Computed values

* BeS$_{3}$TeZn$_{3}$ (Imm2, no. 44), Cm order with 42% unlike pairs: DFT (PBEsol) median of the optical transition energies 5.655 eV, energy relative to the ordered R3m structure 9.132 meV/atom, direction-averaged hole mass m$_{h}$ (harmonic mean) 0.336 m₀
* BaPb$_{2}$Rh$_{3}$ (P6/mmm, no. 191), on the lattice of BaRh3Sn2: r2SCAN meta-GGA electronic density of states near the Fermi level (within about 0.2 eV) 0.330 states/eV per atom
* CsNaO$_{4}$Os (I$\bar{4}$, no. 82): vdW-DF3-opt1 volume per atom 22.4 Å³/atom
* CGe$_{4}$Si$_{4}$Sn (Cm, no. 8), +2.25% biaxial strain in the (100) plane: r2SCAN+SOC volume per atom 20.6 Å³/atom
* MnRuIr4 (P2/m): r2SCAN meta-GGA net magnetic moment μ 0.41 μB/atom
* Pb3SSeTe (Imm2), on the lattice of Sn3SSeTe: GW (G₀W₀@r2SCAN) calculated E$_{g}$ 0.51 eV
* N$_{5}$Nb$_{2}$Ta$_{2}$Ti (P$\bar{6}$m2, no. 187): r2SCAN meta-GGA mass per unit volume 10.39 g/cc, average nearest-neighbor distance 2.210 Å, lattice parameter along the a axis 2.940 Å, c 14.22 Å, mean distance d$_{avg}$ of the 6 nearest atoms from the Ti site 2.190 Å
* tin monoxide (Pca2$_{1}$, no. 29), -1.5% uniaxial strain along [100]: SCAN+rVV10 volume per atom 18.5 Å³/atom; vs measured: unstrained SnO (P4/nmm): volume = 18.13 Å³/atom (296 K, diffraction)
* Ir2CoPt (P4mm), spins up-up-down-down: HSE06 hybrid DFT calculated E$_{g}$ 0.00 eV
* MnNiSSe (Pmm2, no. 25), +2% uniaxial strain along [010], other dimensions held: r2SCAN-L electronic density of states near the Fermi level (within about 0.2 eV) 0.593 states/eV per atom, average band velocity magnitude at E$_{F}$ 2.859 10⁵ m/s
* F$_{3}$InNb (Pm$\bar{3}$m, no. 221): r2SCAN meta-GGA (remark: doubtful: a missing or small moment may come from starting with too little spin, or none) reflectance at 589 nm 47.69 %, 589 nm refractive index 0.568, imaginary part of the refractive index at 589 nm 1.372, 193 nm refractive index 1.363, imaginary part of the refractive index at 193 nm 0.473
* AuIn$_{4}$La$_{12}$Pd (P$\bar{6}$2m, no. 189): HSE06 hybrid DFT volume per atom 32.4 Å³/atom
* MgHgZn2S3Se (Cm): PET-OMat-S (machine-learned potential) Hill shear modulus 22.28 GPa, Young's modulus E in the Hill approximation 59.13 GPa, polycrystalline Poisson's ratio ν (Hill average) 0.327, polycrystalline longitudinal elastic wave velocity v$_{l}$ 4.289 km s⁻¹, transverse elastic wave velocity in the polycrystal 2.175 km s⁻¹, Debye temperature derived from elastic moduli 253.8 K
* A15 IrTi$_{3}$, +2.25% uniaxial strain along [110]: MACE-MPA-0 (machine-learned potential) E$_{strained}$ − E$_{unstrained}$ 2.268 meV/atom, uniaxial stress σ (positive in tension) 2.139 GPa
* BaH$_{5}$RhSr (Imm2, no. 44), +1.2% uniaxial strain along [100]: MS2 average electron effective mass 0.72 m₀
* Mo$_{13}$Nb$_{3}$ (Amm2, no. 38), at 10 GPa: DFT (PBEsol) volume per atom 15.1 Å³/atom